r2SCAN gives CsTa35Nb20Bi10 (space group P4/m) a largest {hkl} Wulff area fraction of 90 %, an equilibrium crystal shape (ECS) flatness of 15.83 and a degree of elongation of the equilibrium particle shape of 1. r2SCAN gives Zr24IrO47 (space group P1) a magnetic moment of 0.0 μ_B/atom. r2SCAN gives the (301) facet of PbAu2O4 (space group I4_1/a) (remark: may be polar) a surface energy σ of 1.1 J/m^2. r2SCAN predicts that K6W2O9 (space group Fm-3m) has a bulk modulus B of 18 GPa. r2SCAN gives Ti8Ru13Ge7 (space group P-1) a bulk modulus B of 236 GPa. r2SCAN+rVV10 predicts that B2 RhIn has an atomic volume of 16 Å^3/atom. As measured, it has a volume of 16.32 Å³/atom (diffraction). r2SCAN predicts that CuMgHgAlTe4 (space group I-4) has a bulk modulus B of 46 GPa. HSE06 gives Rb5SnF4 (space group I-4) a theoretical band-gap energy of 2.6 eV. r2SCAN gives Nb10Co2Pt3 (space group Pnnm) a bulk modulus B of 212 GPa. HSEsol predicts that Ba16AgAl6NbSb8S40 (space group Cm) has a theoretical band-gap energy of 1.7 eV. r2SCAN gives the (100) facet of Cs2Cu4ScReTe4Se4 (space group C2) a surface energy σ of 0.2 J/m^2. r2SCAN gives the (101) surface of YMnGe (space group Pnma) a hydrogen adsorption energy calculated with the r²SCAN functional of -1.09 eV, a nitrogen adsorption energy calculated with the r²SCAN functional of -2.34 eV and a r2SCAN-calculated ΔΔE_ads(H − N) of 1.25 eV.